Computed values

formula; space group; case; measured; method; remark; highest zone-center phonon frequency [cm-1]
Li2HfN2 (lithium hafnium nitride); #164; -; -; GGA-PBE; without LO-TO splitting; 635
fluorite-type CoSi2; -; -3% equibiaxial strain in (001); -; SevenNet-0 (machine-learned potential); without LO-TO splitting; 337
ordered Ge0.125Si0.875; #8; at p = 2 GPa; -; Tersoff (force field); without LO-TO splitting; 545
zinc-blende InP; #216; -; highest zone-centre phonon = 308.2 cm⁻¹ (zincblende, 4.2 K, quoted from earlier work); PBEsol+D3(BJ); without LO-TO splitting; 306
SbInSe2Te; R3m; -; -; SevenNet-l3i5+D3(BJ) (machine-learned potential); without LO-TO splitting; 189
Pd-La-Tl-Ga compound Pd3La3TlGa2; #174; -; -; PET-OMAD-S (machine-learned potential); without LO-TO splitting; 175
ZnSiN2; #160; +2.4% equibiaxial strain in (0001); -; LDA; without LO-TO splitting; 990
CuAu-ordered GaSb0.5As0.5; -; -; -; PET-OMat-S (machine-learned potential); without LO-TO splitting; 231
NbN; Fm-3m; -; -; r²SCAN; without LO-TO splitting; 354
Na4AsBr; #139; -3% (001) biaxial strain, out-of-plane dimension fixed; -; LDA; without LO-TO splitting; 242
B2 CoTi; #221; -; -; r²SCAN; without LO-TO splitting; 244
W-Mo compound WMo2; #69; +1.5% equibiaxial strain in (001); -; GGA-PBE; without LO-TO splitting; 232